alpha-PdBi2 (C2/m): calculated and measured properties

Volume: lab: 24.95 Å³/atom (diffraction) | calculated: PET-OMat-S (machine-learned potential) 26.24 Å³/atom; SevenNet-l3i5 (machine-learned potential) 26.13 Å³/atom; DFT-r2SCAN 25.67 Å³/atom; DFT-PBE 26.17 Å³/atom; r²SCAN+rVV10 25.11 Å³/atom; PET-OMAD-S (machine-learned potential) 24.77 Å³/atom; DFT-PBEsol 24.81 Å³/atom
Electron-phonon coupling: lab: 0.54 (alpha, monoclinic centrosymmetric, single crystal, by McMillan's formula, heat capacity with McMillan analysis) | calculated: DFT-r2SCAN 0.57; PBEsol with spin–orbit coupling 0.51